DFT results

* CH₃* + SiI₃* formation from SiI₃CH₃* on the (210) plane of HfSi with a terminating Si layer (unit cell edges b < c < a): r²SCAN+rVV10//rev-vdW-DF2 (remark: the same calculation in rev-vdW-DF2 missed its lab check; it probably has a faster way to split; only an estimate, as no saddle converged) ETS − E(gas-phase reactant) -1.42 eV
* hydroxylated monoclinic HfO2(001), with 7.6 bridging OH per nm², then modified (OH replaced by F: 0.9 per nm²), recoil ejection of F from the surface, F atom 0.60 Å below the topmost atom, with 2 F-Hf bonds to the surface, 9.518 eV recoil along the outward surface normal, 1.06 nm² cell, 0 K, single trajectory: r²SCAN molecular dynamics (remark: the fragment may still share charge with the slab where its flight was stopped) upward displacement of the F atom at 48.25 fs 3.56 Å, upward displacement of the F atom at 57.25 fs 4.07 Å
* La-doped polar orthorhombic Hf₀.₅Zr₀.₅O₂ (Pca2₁) with La on 12.5% of cation sites and charge-compensating vacancies on 3.12% of O sites, (111) film, +2% biaxial strain, Hf₁₄Zr₁₄La₄O₆₂ SQS cell, homogeneous polarization switching via Pbcm with O crossing the cation planes: r²SCAN+rVV10 (remark: this method missed its lab check; the polar phase is strongly distorted; includes an atom's hop to another site; real films switch at far lower fields) intrinsic Ec from the steepest slope of the path (forward) 15.7 MV/cm, intrinsic Ec from the steepest slope of the path (backward) 28.6 MV/cm
* MoO2(acac)2 adsorbed on Mo(321) precovered with 5.4 CO per nm², 1.67 nm² cell, acac: acetylacetonate: optB88-vdW//rev-vdW-DF2 (remark: the same calculation in rev-vdW-DF2 missed its lab check on clean surfaces) adsorption energy (negative values indicate binding) -5.04 eV
* TiN [#225], cleavage along a (100) plane decorated with H interstitials, H at 2.79 atoms per nm² = 1 per 4 primitive cells of the plane, no net charge, fracture between atomic planes spaced 2.12 Å, Ti+N-terminated on both sides: r2SCAN meta-GGA (remark: not checked against measurements) change in relaxed work of separation per H atom (bulk-to-surface segregation energy, negative if embrittling) -2.23 eV, relative change in relaxed cleavage energy compared with the pristine crystal -33.7 %, relaxed work of separation W_sep (both surfaces combined) 1.96 J/m²
* Zn_2 on unpassivated Ge(100) p(2×2) (buckled-dimer reconstruction), minimum-energy configuration found, non-reacted with the surface: DFT (PBEsol) (remark: the same calculation in r2SCAN+rVV10 missed its lab check; may include a change of the surface itself) cluster binding energy per atom vs. separated adatoms on the surface (positive = bound) 0.18 eV, binding energy of one atom to the rest of the adsorbed cluster, relative to an isolated adatom (positive if bound) 0.35 eV, E_form per atom (vs. bulk metal) 0.33 eV, cluster binding energy per atom with respect to atoms in vacuum (> 0 if bound) 1.25 eV
* a free-standing (0001) film of 6 cation layers cut from hexagonal (P-3m1) La2O3, indexed on a 3.9 × 3.9 × 6.1 Å cell, 2×2 cell, bare: r²SCAN+rVV10 (remark: not checked against measurements) mean nearest-neighbor cation–anion distance in cation layer 1 from the surface (two-face average) 2.438 Å, mean nearest-neighbor cation–anion distance in cation layer 2 from the surface (two-face average) 2.451 Å, mean nearest-neighbor cation–anion distance in cation layer 3 from the surface (two-face average) 2.451 Å
* perovskite-type PbTiO₃, P1 film in (110) orientation, epitaxial strain η = 0%, pseudocubic axes chosen so that a ≤ b, one domain, lattice vectors held fixed, T = 0 K: DFT-LDA (remark: the same calculation in r2SCAN+rVV10 missed its lab check; the cell is polar, so this may be a frozen ferroelectric's response) secant permittivity along the film normal between ±1 MV/cm 142, out-of-plane polarization change ΔP⊥ under a field of 1 MV/cm applied in the stiffer sense 9.79 μC cm⁻², stored energy density U (E = 1 MV/cm, out of plane, stiffer polarity) 4.59 J/cm³
* PtAl₂ [#225]: PBEsol on r²SCAN geometries E_form -0.87 eV per atom; vs measured: formation enthalpy -252 kJ/mol (quoted from the de Boer and Pretorius compilations)
* zinc blende ZnSe, point defect Sn(Zn), in the q = +2 charge state: r2SCAN meta-GGA ⟨q_Bader⟩ over 4 Se atoms at 2.6 Å from the defect centre -0.72 e, ⟨q_Bader⟩ over 11 Zn atoms at 4.1 Å from the defect centre 0.80 e
* amorphous Ga-Zn mixed oxide with a molar Ga-to-Zn ratio of 2:1, O atom (bonded to 2 Ga and 1 Zn; 3.99 Å from the defect) at interstitial H (charge -1; as H on metal; nearest metals Ga at 1.6 Å, Zn at 1.9 Å, Ga at 3.0 Å, Ga at 3.3 Å and Ga at 3.6 Å): LAK on r²SCAN geometries (remark: such values missed their lab check; a learned potential made the glass; usually not the lowest form at this charge; includes a lasting rearrangement of the glass) NQCC C_Q for ¹⁷O 4.98 MHz
* amorphous In-Ga oxide (In:Ga = 2:1), O atom (bonded to 3 In and 1 Ga; 3.31 Å from the defect) at interstitial H (charge -1; as a hydroxyl; nearest metals In at 2.8 Å, In at 2.9 Å, Ga at 2.9 Å, In at 3.0 Å and In at 3.1 Å): LAK on r²SCAN geometries (remark: such values missed their lab check; a learned potential made the glass; metals trap two of the electrons, and in HSE06 such forms are almost never as stable as charge +1; includes a lasting rearrangement of the glass) NQCC C_Q for ¹⁷O 2.76 MHz